formula  space group  case  theory  remark  result  experiment
A15 Mo<sub>3</sub>Ir  -  Ti<sub>Mo</sub>, substitution level 1/24  r²SCAN  -  substitution energy E<sub>sub</sub> -1.2 eV  -
cubic plutonium monoantimonide (110) surface  Fm-3m, No. 225  film thickness 10.9 Å  r²SCAN  doubtful: the cell isn't fully relaxed  calculated energy gap 0.0 eV  -
tetragonal NpAu<sub>2</sub>Si<sub>2</sub> (100) surface  I4/mmm, No. 139  film thickness 4.2 Å  LDA  -  DOS within ~0.2 eV of E<sub>F</sub> 2.368 states/eV per atom; spin polarization near E<sub>F</sub> 86.17 %; largest local spin magnetic moment μ<sub>spin</sub> 3.657 μB  -
ordered In<sub>0.5</sub>Ga<sub>0.5</sub>Te  -  free-standing 2D crystal  LDA  doubtful  IP 5.3 eV  -
orthorhombic Cu<sub>3</sub>PS<sub>2</sub>Se<sub>2</sub>  Pmn2<sub>1</sub>, No. 31  Te<sub>Se</sub> (site 1 of 2), substitution level 1/8  HSE03  -  calculated largest spacing between adjacent energy levels near the Fermi level 1.201 eV; calculated HOMO-LUMO gap 1.201 eV  -
tetragonal Lu<sub>2</sub>Au<sub>2</sub>Sn (100) surface  P4<sub>2</sub>/mnm, No. 136  film thickness 11.6 Å  PBEsol  -  calculated energy gap 0.0 eV  -
tetragonal Zr<sub>5</sub>Ru  P4/mmm, No. 123  -  vdW-DF-cx  -  DOS within ~0.4 eV of E<sub>F</sub> 1.157 states/eV per atom  -
monoclinic Ir<sub>2</sub>O<sub>2</sub>F<sub>3</sub> (110) surface  C2/c, No. 15  film thickness 8.7 Å  vdW-DF3-opt2  -  work function φ 5.9 eV  -
trigonal Nb<sub>6</sub>CN<sub>2</sub> (10-10) surface  P-31m, No. 162  film thickness 9.2 Å  r²SCAN+SOC  -  work function φ 3.5 eV  -
rhombohedral TiBiAl<sub>2</sub>O<sub>6</sub>  R3, No. 146  neutral V<sub>Ti</sub>, 40-atom cell, chemical potentials of the pure elements  r²SCAN+D3(BJ)  doubtful: it includes the strain energy of another functional's geometry  E<sub>f</sub> 2.4 eV  -
huebnerite manganese(II) tungstate  -  neutral V<sub>W</sub>, 24-atom host supercell  rSCAN  -  total magnetic moment per cell 14 μB; largest local spin magnetic moment μ<sub>spin</sub> 3.765 μB  -
HfRhAs  P-62m  (10-10) surface, 11.4 Å film  PBEsol  -  DOS within ~0.2 eV of E<sub>F</sub> 0.670 states/eV per atom  -
TaNbRu4Rh2  Pmm2  neutral Ru vacancy (site 4 of 4), 32-atom cell  LDA  -  DOS within ~0.4 eV of E<sub>F</sub> 0.966 states/eV per atom  -
Sr2SnO4  Cmce  Ba substituting for Sr, 1 in 8  HSE06  -  calculated largest spacing between adjacent energy levels near the Fermi level 4.571 eV; calculated HOMO-LUMO gap 4.571 eV  undoped Sr2SnO4 (Cmce): optical gap = 4.6 eV (roughly, at an unstated temperature, by optical absorption)
orthorhombic MgAg<sub>2</sub>Cu  Fmmm, No. 69  -  PBEsol  -  DOS within ~0.4 eV of E<sub>F</sub> 0.288 states/eV per atom  -
trigonal Ti<sub>5</sub>MoC<sub>4</sub>Si<sub>2</sub>  P3m1, No. 156  neutral Ti<sub>Mo</sub>, 48-atom cell, chemical potentials of the pure elements  HSE06  doubtful: it includes the strain energy of another functional's geometry  E<sub>f</sub> -1.3 eV  -